Simulation summary

AcNi3Cu2 in P6/mmm by DFT (r2SCAN) => states at the Fermi level 0.55 per eV per atom
CoGa2 in Fddd by DFT (r2SCAN) => interband ε2 (0.5 eV) 72, interband ε2 (0.75 eV) 38, interband ε2 (1 eV) 21, interband ε2 (1.25 eV) 19, interband ε2 (1.5 eV) 15, interband ε2 (2 eV) 11
Sc3Au2In in P-3m1, trigonal by DFT (r2SCAN) (remark: metallic, and in good metals electrons carry most of the heat) => bulk over shear modulus 3.31, longitudinal sound speed 4.00 km/s, transverse sound speed 1.85 km/s, mean sound speed 2.09 km/s, Debye temperature 228 K, minimum lattice thermal conductivity 0.58 W/(m K)
NaMn2GaSe4 in Pmn2_1, orthorhombic by r²SCAN+rVV10 => energy above hull 34 meV/atom, cohesive energy 3.67 eV/atom, density 4.20 g/cm³
C5H11Cl2NO2PtS in P1, triclinic by r²SCAN+rVV10 => theoretical band gap 3.32 eV
CuNiO2 in C2/m by r²SCAN+U => gap slope with pressure -6.8 meV/GPa, theoretical gap slope with log volume 1.11 eV, theoretical least direct gap slope with log volume 0.26 eV, log moment slope with log volume 0.22, hydrostatic bulk modulus 162 GPa
Sc2ZrRu in Immm, orthorhombic by DFT (r2SCAN) => electrons per atom (filled shells, Sc 3d) 1.9, band centre from the Fermi level (filled shells, Sc 3d) -1.37 eV, electrons per atom (filled shells, Zr 4d) 3.0, band centre from the Fermi level (filled shells, Zr 4d) -1.62 eV, electrons per atom (filled shells, Ru 4d) 7.5, band centre from the Fermi level (filled shells, Ru 4d) -2.28 eV
Rb2KScI6 in Fm-3m, cubic by hybrid DFT (HSE06) => theoretical least direct gap 3.52 eV, theoretical band gap with spin-orbit coupling 3.31 eV, theoretical least direct gap with spin-orbit coupling 3.31 eV
Ta4GaSiC2 in P-6m2, hexagonal by DFT (r2SCAN) => mean Bader charge (Ta) 1.41 e, mean Bader charge (Ga) -0.71 e, mean Bader charge (Si) -0.96 e, mean Bader charge (C) -1.99 e
filled beta-cristobalite-type CsTaN2 in Fd-3m by hybrid DFT (HSE06) => theoretical band gap 3.14 eV; vs experimental value: band gap = 2.2 eV (powder, diffuse reflectance)
NaCaCuF6 in P-31c, trigonal by DFT (r2SCAN) => volume 13.4 Å³/atom
TlMnInCl4 in P2_1/m, monoclinic by r²SCAN+U+rVV10 => energy above hull 76 meV/atom, density 4.28 g/cm³, formation energy with spin-orbit coupling -1.224 eV/atom
Sr3PdPt8 in R-3m, rhombohedral by DFT (r2SCAN) => states at the Fermi level 0.60 per eV per atom
MgB2H6 in P1 by DFT (r2SCAN) => formation energy -0.21 eV/atom
YCoRu in Imma, orthorhombic by DFT (r2SCAN) => interband ε2 (0.5 eV) 56, interband ε2 (0.75 eV) 56, interband ε2 (1 eV) 47, interband ε2 (1.25 eV) 43, interband ε2 (1.5 eV) 37, interband ε2 (2 eV) 28
LiBaCoF6 in P21/c by r²SCAN+U => energy above hull 2 meV/atom, density 4.46 g/cm³
Hf2Fe2Al in Cmmm, orthorhombic by DFT (r2SCAN) => field gradient Vzz (Hf) -6.79 ×10²¹ V/m², field gradient's asymmetry (Hf) 0.72, quadrupole coupling size (Hf) 553 MHz, highest NQR line (Hf) 112 MHz, field gradient Vzz (Fe) 6.16 ×10²¹ V/m², field gradient's asymmetry (Fe) 1
Sc4SbTe3 in Cmmm, orthorhombic by r²SCAN+rVV10 => interband ε2 (0.5 eV) 22, interband ε2 (0.75 eV) 6.5, interband ε2 (1 eV) 4.0, interband ε2 (1.25 eV) 4.0, interband ε2 (1.5 eV) 4.0, interband ε2 (2 eV) 5.6
Ag3Au2 in Immm, orthorhombic by DFT (r2SCAN) => formation energy -0.07 eV/atom
Sr2MgPt3Ga4 in P-4m2, tetragonal by DFT (r2SCAN) => states at the Fermi level 0.54 per eV per atom
CrMn2 in P-3m1, trigonal by DFT (r2SCAN) => mean Bader charge (Cr) 0.07 e, mean Bader charge (Mn) -0.03 e
VCrSi4 in C2/m by DFT (r2SCAN) => permittivity at 633 nm (ε1) 18, permittivity at 633 nm (ε2) 10
Ba4CoTaO8 in Cmmm, orthorhombic by hybrid DFT (HSE06) => sizes of the largest moments within atomic spheres (Co) 3.04 μB, sizes of the largest moments within atomic spheres (O) 0.23 μB
Sr2CuAu3Ge4 in P-4m2 by DFT (r2SCAN) => absorption of a small sphere in water (400 to 700 nm) 24 μm²/μm³, absorption of a small sphere in water (700 to 1350 nm) 5.9 μm²/μm³